Formula & Space group & Case & measured & Theory & Remark & Result \\
\hline
Mg3CdZn4S8 & P3m1 & neutral Mg vacancy (site 2 of 3), 64-atom cell & - & DSH & - & calculated largest energy gap near the Fermi level 2.358 eV; calculated HOMO-LUMO energy gap ΔE$_{HL}$ 0.691 eV; net spin magnetization integrated over the cell 2 μB; largest single-site spin moment (m$_{max}$) 0.431 μB \\
tetragonal InHfMg$_{2}$ & P4/mmm, no. 123 & neutral Mg vacancy defect, 32-atom cell, from the pure elements & - & r²SCAN+D3(BJ) & doubtful: it includes the strain energy of another functional's geometry & E$_{form}$ 1.7 eV \\
hexagonal Pt$_{3}$CaB & P-6m2, no. 187 & - & - & DFT-r2SCAN & - & unit-cell parameter a 5.455 Å; cell length c 3.004 Å \\
hexagonal Co$_{6}$LiGe$_{6}$ & P6/mmm, no. 191 & - & volume = 13.12 Å³/atom (diffraction) & MACE-MPA-0 (machine-learned potential) & - & cell volume per atom 13 A^3/atom \\
rhombohedral CdB$_{2}$GeO$_{6}$ & R-3, no. 148 & Be on the B site, 1 in 8 & - & revTPSS & doubtful: it includes the strain energy of another functional's geometry & substitution energy E$_{sub}$ 2.5 eV \\
tetragonal Rh$_{5}$FeMg$_{4}$ & P4/mmm, no. 123 & - & - & DFT-PBEsol & - & near-Fermi-level density of states (DOS, window half-width ≈ 0.4 eV) 0.706 states/eV per atom; spin polarization ratio near the Fermi energy 5.53 %; largest single-site spin moment (m$_{max}$) 3.216 μB \\
tetragonal GaPt$_{7}$Ca$_{2}$P$_{3}$ & I-4m2, no. 119 & neutral Ga on the Pt site (site 1 of 4), 26-atom cell, from the pure elements & - & DFT-HSE06 & doubtful: it includes the strain energy of another functional's geometry & E$_{form}$ 1.2 eV \\
monoclinic Zn$_{4}$S$_{3}$Se & Cm, no. 8 & neutral Se vacancy defect (site 1 of 2), 32-atom cell, from the pure elements & - & rev-vdW-DF2 & doubtful: it includes the strain energy of another functional's geometry & E$_{form}$ 3.1 eV \\